Crystal; Symmetry; System; Method; Remark; Formation energy from the elements [eV per atom]; experiment
LiGaO2; Pna21; -; DFT-PBEsol; -; -2.1; -
AgAu; R-3m; -; DFT-r2SCAN; -; -0.1; Ag0.5Au0.5 (alloy, Fm-3m): formation enthalpy -0.95 kcal/mol (solid solution)
CaGa2; P6/mmm; input structure in space group P6/mmm; DFT-PBEsol; -; -0.5; CaGa2 (P63/mmc): formation enthalpy -116 kJ/mol (give or take 0.05, at 298 K, by liquid-gallium solution calorimetry)
LaPtNiSi2; I4mm; -; revPBE; -; -0.8; -
ReAg; Cmmm; -; DFT-r2SCAN; -; 0.7; -
jacutingaite-type Pd2HgSe3; -; -; PET-OMat-S (machine-learned potential); -; -0.3; -
ordered Mo0.5W0.5Se2; P-6m2; -; PET-MAD-S 1.6 (machine-learned potential); doubtful: it includes the strain energy of another functional's geometry; -0.7; -
ordered Hf0.5Zr0.5O2; R-3m; -; DFT-PBE; doubtful: it includes the strain energy of another functional's geometry; -3.4; -
Ge2SbScTe5; P3m1; -; PET-OMAD-S (machine-learned potential); doubtful: it includes the strain energy of another functional's geometry; -0.4; -
ordered Ta0.5Nb0.5MoCo6; P-6m2; -; LAK; doubtful: it includes the strain energy of another functional's geometry; 0.2; -
Li2NbBiO6; R3; R3 order with 50% unlike pairs; DFT-PBEsol; -; -1.8; -
TiCu; R-3m; -; DFT-r2SCAN; doubtful: it includes the strain energy of another functional's geometry; 0.2; TiCu (P4/nmm): formation enthalpy -22.2 kJ/mol (powder, calorimetry)